In the lab, ZnS2 (Pa-3) shows a = 5.954 Å. With vdW-DF3-opt2, we obtain for ZnS2 (Pa-3) a unit-cell parameter a of 5.944 Å.
Calculations on monoclinic Ti<sub>3</sub>O<sub>5</sub>(OH)<sub>2</sub> (C2/m, monoclinic) with r2SCAN yield a unit-cell parameter a of 16.001 Å, a b of 3.733 Å, a c-axis length of 9.429 Å and a unit cell parameter beta of 98.82 degrees.
In experiments on TbN (Fm-3m), a = 4.933 Å (diffraction). Calculations on rock-salt TbN with vdW-DF-cx yield a unit-cell parameter a of 4.900 Å.
Experiment gives SiS2 (Ibam) a = 5.564 Å (structure determination, on the paper's own axes). Calculations on orthorhombic SiS<sub>2</sub> (Ibam, orthorhombic) with vdW-DF-cx yield a unit-cell parameter a of 5.528 Å, a b of 9.486 Å and a c-axis length of 5.552 Å.
In the lab, Ba(IO3)2·H2O (C2/c) shows b = 7.981 Å (single crystal, 295 K, single-crystal X-ray diffraction, on the paper's own axes). Calculations on monoclinic Ba(IO<sub>3</sub>)<sub>2</sub>·H<sub>2</sub>O (C2/c, monoclinic) with RPBE yield a unit-cell parameter a of 15.061 Å, a b of 8.542 Å, a c-axis length of 9.420 Å and a unit cell parameter beta of 133.41 degrees.
Measurements on Ag (Fm-3m) find a = 4.085 Å (fcc). Calculations on Ag with rVV10 yield a unit-cell parameter a of 4.170 Å.
In experiments on LaIr2 (Fd-3m), a = 7.688 Å (C15 Cu2Mg type). Calculations on C15 LaIr<sub>2</sub> with vdW-DF2 yield a unit-cell parameter a of 7.979 Å.
Experimentally, Ag5SbS4 (Cmc21) has a = 7.84, b = 12.47, c = 8.54 Å (diffraction, on the paper's own axes). Calculations on Ag5SbS4 (Cmc21) with rev-vdW-DF2 yield a unit-cell parameter a of 7.816 Å, a b of 12.312 Å and a c-axis length of 8.653 Å.